DFT-r2SCAN predicts that BiO₆ThY (P1, No. 1) has a bulk modulus B of 158 GPa. DFT-r2SCAN predicts that Ag₆Cr₂O₉ (P3̄m1, No. 164) has a mean atomic volume of 14.5 Å³ per atom. r2SCAN+rVV10 gives Tl2BaPbTe4 (I-42m) a magnetic moment of 0.00 μ_B/atom. spin-polarised G0W0@HSE06 predicts that InNi₂O₆Ru (R3, No. 146) (start: HSE06) has an energy of the lowest unoccupied d state relative to the CBM (G0W0 on HSE06) of 0.00 eV. an estimate of Ce³⁺'s light (PBEsol ΔSCF and a learned potential's force constants, scaled to measurement) predicts that calcite LuBO3 (R-3c) has an estimated photon energy of 5d → 4f emission from trivalent cerium of 3.61 eV. r2SCAN+rVV10 predicts that CaF₁₂Ta₂ (P2/m, No. 10) has a formation energy from the elements of -3.66 eV atom⁻¹. r2SCAN+rVV10 predicts that tetragonal thallium(I) perrhenate has a modulus of rigidity of 8 GPa and an elastic modulus of 22 GPa. DFT-r2SCAN predicts that LaLuAl2O6 (R3) has an electronic part of the relative permittivity at the r²SCAN level of 4.10.